Calculated properties

At the HSE level, Rb2MnI4 (space group I4/mmm) shows a Γ-point frequency of the computational cell's topmost phonon branch of 146.9 cm^-1 and a largest atomic spin magnetic moment of 4.666 Bohr magnetons.

According to HSE, BeZn3Se4 (space group Pm) (+0.8% biaxial strain in the (010) plane) has a computed minimum vertical band gap of 2.816 eV.

According to MN12-SX, HP3-silicon disulfide (uniaxially strained by +0.5% along [100]) has a computed minimum vertical band gap of 4.319 eV.

Experiment gives BaO2 (I4/mmm) a formation enthalpy of -634.2 kJ/mol (298 K, Kubaschewski thermochemical tables). According to r²SCAN, BaO2 (barium peroxide) (space group Immm) has a formation energy from the elements of -2.01 eV per atom.

According to LDA, Cd2SiGeP4 (space group I-4) has a formation energy from the elements of -0.16 eV per atom.

At the GGA-PBEsol level, CdZn4Se2Te3 (space group R3m) (uniaxially strained by -2% along [1-100]) shows a V/N of 26.5 Å^3/atom.

At the r²SCAN level, GaAl3AsSb3 (space group P3m1) shows a V/N of 27.8 Å^3/atom.

According to HSE, MgTiCu4In2 (space group P4/mmm) has a formation energy from the elements of -0.14 eV per atom.